Formula  Symmetry  System  Method  Remark  Result  expt.
CrNi3Zn2  P4/mmm, no. 123  -  PBEsol  -  elastic stiffness c33 260.3 GPa; elastic stiffness c44 127.6 GPa; ν (Hill average) 0.300; longitudinal sound velocity vl (polycrystalline) 5.992 km/s; isotropic aggregate VS 3.203 km/s; θD from the mean sound velocity 476.2 K  -
epsilon-Ni3N  -  biaxially strained by +2.4% in the (10-10) plane  BEEF-vdW  -  DOS near EF (about ±0.2 eV) 0.672 states/eV per atom; energy relative to the unstrained structure 8.912 meV/atom; average in-plane stress (tensile positive) 5.706 GPa  -
MoPt2  Immm, no. 71  ε_[100] = -1%, uniaxial  MEAM (force field)  -  atomic volume 14.8 Å³/atom  unstrained MoPt2 (Immm): volume 15.06 Å³/atom (diffraction)
PdNiAuIn  Pmmm, no. 47  biaxially strained by -2% in the (001) plane  SevenNet-0 (machine-learned potential)  doubtful: it relaxed to a cell whose proportions differ from the given one's by over 8%  atomic volume 15.9 Å³/atom  -
LiSiNO  R3m, no. 160  -  PET-OMat-S (machine-learned potential)  without LO-TO splitting  maximum zone-center phonon frequency (no LO-TO splitting) 988 1/cm  -
CsHf2N3  P-3m1  -  r2SCAN  -  ρ_calc 9.687 g/cc; average nearest-neighbor distance ⟨dNN⟩ 2.332 Å; lattice constant a 3.299 Å; lattice constant c 9.675 Å; average Cs-site bond length (6 nearest neighbors) 3.140 Å  -
wolframite-type MgMoO4  -  -  vdW-DF3-opt2  -  frequency of the lowest Γ-point optical mode (negative values denote imaginary frequencies) 110.3 1/cm  -
Cd5Se4Te  I4/mmm, no. 139  -  PBEsol  -  ΔHf -0.42 eV atom⁻¹  -
Y6Pt3AlGa2  C2, no. 5  -  PBEsol  -  atomic volume 22.3 Å³/atom  -
Ba4Ca4Ga3Sn  P1  -  r2SCAN  -  DOS near EF (about ±0.4 eV) 0.691 states/eV per atom; maximum zone-centre vibrational frequency of the computational cell 173.8 1/cm; mixing energy relative to BaCaGa and BaCaSn in the C2/m structure -1.688 meV/atom  -
Mg4SiGeO8  P3m1, no. 156  -  r2SCAN  -  atomic volume 10.7 Å³/atom  -
CsRbS  P42/mmc  -  PBEsol  -  frequency of the lowest Γ-point optical mode (negative values denote imaginary frequencies) 39.77 1/cm; one-third of the trace of the high-frequency dielectric tensor 3.471; static refractive index n(0) averaged over directions 1.863  -